Computed values

Y4As3Te (space group P63/mmc, No. 194), Se substituting for Te, 1/6 substitution | r2SCAN+SOC | DOS within ~0.4 eV of EF 0.247 states/eV per atom
TiInCu3Se4 (space group P-43m, No. 215) | GGA-PBEsol | harmonic average of the effective mass of holes over crystal directions 3.223 mₑ | max. Γ phonon freq. (computed cell) 347.7 cm-1
GaCuTeS (space group Cc, No. 9) | M06-HF | theoretical electronic band gap 7.15 eV
LaNiZn (space group P-62m) | MS-B86bl | DOS within ~0.4 eV of EF 0.657 states/eV per atom
YLaP2 (space group P4/mmm, No. 123) | HSE03 | DOS within ~0.4 eV of EF 0.070 states/eV per atom
Mg2CdZnO4 (space group P3m1), (11-20) surface, 6.7 Å film | HSE06 | theoretical electronic band gap 3.03 eV
Rh5MoV4 (space group P4/mmm, No. 123) | r2SCAN-L (remark: doubtful: it includes the strain energy of another functional's geometry) | E_form -0.31 eV atom⁻¹
Ru5Nb3B2 (space group P4/mbm, No. 127), Cl substituting for B, 1/8 substitution | r²SCAN | DOS within ~0.4 eV of EF 0.382 states/eV per atom
chalcopyrite silver aluminium selenide, Ti substituting for Al, 1/10 substitution | r²SCAN | total spin moment per cell 1 μ_B | largest atomic spin magnetic moment 0.881 μ_B
HCuTlSeO5 (space group P21/m, No. 11), Al substituting for Tl, 1/4 substitution | HISS (remark: not the ground state; doubtful) | theoretical widest band gap in the vicinity of the Fermi level 2.159 eV
Nb7BaO9 (space group P4/mmm, No. 123), Cd substituting for Nb (site 3 of 3), 14.3% Cd substitution | GGA-PBEsol | DOS within ~0.4 eV of EF 0.336 states/eV per atom
Ba2Ca2PBiO (space group I4mm, No. 107), Sr substituting for Ba (6-fold site), 1/10 substitution | PET-OMAD-S (machine-learned potential) | substitution energy -0.08 eV
tetragonal STO, Ta substituting for Sr, 1/8 substitution | HSE06 | theoretical widest band gap in the vicinity of the Fermi level 2.930 eV | theoretical E_LUMO − E_HOMO 0.000 eV | total spin moment per cell 3 μ_B [measured: SrTiO3 (perovskite, I4/mcm): band gap 3.25 eV (single crystal, 8 K, time-gated photoluminescence)]
MnTa4Si (101) surface (space group P4/mcc, No. 124), 5.8-Å-thick slab | r²SCAN | workfunction 4.27 eV
VSc2O5 (space group I-4, No. 82), Sb substituting for vanadium (4-fold site), 1/5 substitution | HSE06 | theoretical E_LUMO − E_HOMO 0.408 eV | total spin moment per cell 5 μ_B | largest atomic spin magnetic moment 1.225 μ_B
Rb2TcBr2I4 (space group C2/m) | GGA-PBEsol | volume per atom 34.8 Å³/atom